Calculated properties

Rb₂CdZnP₂ (P6̄m2, No. 187) by BEEF-vdW -> elastic stiffness constant C44 13.09 GPa, ν (Hill average) 0.235, polycrystalline longitudinal sound velocity 3.781 km s⁻¹, polycrystalline transverse sound velocity 2.226 km s⁻¹, Debye temperature from elastic constants 236.5 K
Rb₂Cs₂Zn₄AsP₃ (Cm, No. 8) by HLE16 -> hole eff. mass (directional harmonic avg.) 0.276 mₑ
V6IrGa (Pm-3) by GGA-PBEsol -> room-temperature resistivity 77.1 μΩ-cm
In₃GaN₄ (P4̄3m, No. 215) by r²SCAN -> formation energy per atom -0.19 eV atom⁻¹
BaSr3Ni4Si4 (I4mm), at 3 GPa by GGA-PBEsol -> atomic volume 19.9 Å^3/atom
SrCaSi₄ (I4̄m2, No. 119) by r²SCAN -> ρλ figure of merit for c-axis transport 34.48 10⁻¹⁶ Ω m²
CaCd₂ZnSe₄ (R3m, No. 160), at 1 GPa by GW (G0W0@r2SCAN) -> calculated minimum vertical band gap 1.978 eV
MgCdZnS₃ (Imm2, No. 44) by optPBE-vdW -> atomic volume 23.2 Å^3/atom
Ru5Pt3 (Amm2) by r2SCAN+SOC -> formation energy per atom 0.07 eV atom⁻¹
Mg₂ZnSTe₂ (Imm2, No. 44) by r²SCAN (remark: doubtful) -> hole eff. mass (directional harmonic avg.) 0.441 mₑ
Rb3TaSeTe3 (R3m) by GGA-PBEsol -> static k value 8.8
NiAs-type TiAs (P63/mmc), +1.5% shear strain between [11-20] and [1-100] by r²SCAN -> λ_ep 0.338, electron MFP at room temperature 4.048 nm
Ga₂Al₂N₃As (P3m1, No. 156), +3% (0001) biaxial strain, out-of-plane dimension fixed by HSE -> density of states within about 0.2 eV of the Fermi energy 0.054 states/eV per atom, energy difference ΔE with respect to the unstrained lattice 24.59 meV/atom, mean in-plane stress σ_∥ (positive = tensile) 9.250 GPa
Ga₃AlN₂Sb₂ (Cmm2, No. 35) by HSE -> atomic volume 18.5 Å^3/atom
Zr₃NiAgCuAl₃ (P6̄, No. 174) by sX-LDA -> density of states within about 0.2 eV of the Fermi energy 0.396 states/eV per atom
Ni₂RhAl (P4/mmm, No. 123) by HISS (remark: doubtful: it relaxed to a cell whose proportions differ from the given one's by over 8%) -> calculated band gap 0.00 eV
L12 PdCu3 (Pm-3m), at 3 GPa by PET-OMAD-S (machine-learned potential) -> atomic volume 12.0 Å^3/atom [expt.: PdCu3 (Pm-3m) at ambient pressure: volume = 12.56 Å³/atom (diffraction)]
Mg₃HfZr₂Ir₃Al₃ (Imm2, No. 44) by HSE -> density 9.233 g/cm³, mean nearest-neighbour distance 2.763 angstrom, cell length a 4.523 angstrom, lattice parameter b 13.57 angstrom, c 6.397 angstrom, average distance from Zr to its 8 nearest neighbors 2.771 angstrom
ScAuIn₅ (P4/mmm, No. 123) by r2SCAN+D3(BJ)-ATM -> formation energy per atom -0.28 eV atom⁻¹
Ta₃Rh₅ (Cmmm, No. 65) by HSE -> atomic volume 15.1 Å^3/atom
Ti₅VAl₂C₄ (P3m1, No. 156) by r²SCAN -> formation energy per atom -0.89 eV atom⁻¹
Sc₂SnP (R3̄m, No. 166) by r²SCAN -> atomic volume 21.7 Å^3/atom
Sr₃BaS₄ (Pm3̄m, No. 221) by SevenNet-l3i5+D3(BJ) (machine-learned potential) (remark: without LO-TO splitting) -> ω_max(Γ) 213 cm⁻¹
Ba₂Ag₅LaSe₅S (Cm, No. 8), -0.5% biaxial strain parallel to (010) by r²SCAN -> energy difference ΔE with respect to the unstrained lattice 0.344 meV/atom, mean in-plane stress σ_∥ (positive = tensile) -0.426 GPa